With PBEsol, we obtain for Ta₅V in Cmmm a volume per atom of 17 Å3/atom.
Calculations on InGa₂AlAs₄ in Amm2 (-3% uniaxial strain along [100]) with PET-OMat-S (machine-learned potential) yield a strain-induced change in total energy of 6.561 meV atom⁻¹ and an axial stress under uniaxial loading (tensile positive) of -2.828 GPa.
Calculations on Be₂ZnCdSe₄ in I-4 with GW (G0W0@HSE06) yield a calculated band gap of 3.8 eV.
With HSE06, we obtain for K₃MgCoBiO₆ in C2 an E_form of -1.5 eV per atom.
With LDA+SOC, we obtain for D019 WCo₃ in P6₃/mmc (-1% uniaxial strain along [0001]) a magnetic moment per atom of 0.1 μB/atom.
Calculations on Mn₃Co in Pm-3m (on the lattice of Mn3Ir) with r2SCAN+SOC yield a magnetic moment per atom of 3.5 μB/atom.
With r2SCAN+D3(BJ), we obtain for Ga₃Al₂P₄Sb in R3m a calculated band gap of 0.3 eV.
Experiment gives BaYAgTe3 (Cmcm) a volume of 31.42 Å³/atom (diffraction). Calculations on BaYAgTe₃ in Cmcm with r2SCAN+SOC yield a volume per atom of 33 Å3/atom.